Compound & Space group & System & Method & Remark & Formation energy per atom [eV per atom] & experiment \\
\hline
RhPt & #123 & - & DFT-PBE & doubtful: it includes the strain energy of another functional's geometry & 0.00 & - \\
chalcopyrite CuAlS2 & I-42d & - & DFT-PBE & - & -0.82 & - \\
InAlO3 & R3c & - & DFT (LDA) & doubtful: it includes the strain energy of another functional's geometry & -2.66 & - \\
HfZrN2 & Pmma & - & revPBE & doubtful: it includes the strain energy of another functional's geometry & -1.52 & - \\
InGa$_{3}$Sb$_{3}$As & #38 & - & PET-OMat-S (machine-learned potential) & - & -0.16 & - \\
Sr$_{2}$Ca$_{2}$Al$_{6}$O$_{13}$ & #42 & - & DFT-PBEsol & - & -3.06 & - \\
Na$_{2}$Se$_{2}$S & #36 & - & DFT (LDA) & - & -0.66 & - \\
Ta2NbGe6 & C222 & - & DFT-PBEsol & - & -0.38 & - \\
W2MoReS8 & Pm & - & r2SCAN+D3(BJ) & - & -0.86 & - \\
CdHgSSe & #160 & - & PBE+D3 & doubtful: it includes the strain energy of another functional's geometry & -0.38 & - \\
SnS$_{2}$ (tin disulfide) & #227 & - & DFT-PBE & doubtful: it includes the strain energy of another functional's geometry & -0.38 & SnS2 (P-3m1): formation enthalpy -153 kJ/mol \\
Ca$_{3}$GeO & #74 & - & DFT (LDA) & doubtful: it includes the strain energy of another functional's geometry & -1.82 & - \\
Ba2Ca2Hf3TiO12 & P-4 & - & MACE-MPA-0 (machine-learned potential) & - & -3.42 & - \\
Ti$_{2}$WSi$_{3}$Ge$_{3}$ & #5 & - & DFT-PBEsol & - & -0.46 & - \\
TiVSi$_{4}$ & #38 & - & DFT-PBEsol & - & -0.52 & - \\
InTe (indium monotelluride) & #194 & - & PBE+D3(BJ) & - & -0.26 & InTe (I4/mcm): formation enthalpy -17.2 kcal/mol, or -0.373 eV/atom (298 K) \\
SrAgAs & P63/mmc & - & PET-OMat-S+D3(BJ) (machine-learned potential) & - & -0.78 & - \\
Zn$_{2}$SSe & #156 & - & DFT-PBE & doubtful: it includes the strain energy of another functional's geometry & -0.73 & - \\
In$_{5}$GaSe$_{6}$ & #8 & - & PBE+D3(BJ) & - & -0.48 & - \\
Cd$_{2}$HgS$_{2}$Se & #8 & - & PET-MAD-S 1.6 (machine-learned potential) & - & -0.61 & - \\
3R-niobium disulfide & #160 & two-dimensional crystal, 1 layer & optB88-vdW & - & -1.14 & - \\
TiRh & #187 & - & DFT-PBEsol & - & -0.45 & TiRh (phase not stated): formation enthalpy -143 kJ/mol (calorimetry at 1400 K, high-temperature mixing calorimetry) \\
TaNbC$_{2}$ & #123 & - & DFT-PBEsol & - & -0.66 & - \\
NbP (niobium phosphide) & #109 & - & MACE-MPA-0+D3(BJ) (machine-learned potential) & - & -1.07 & - \\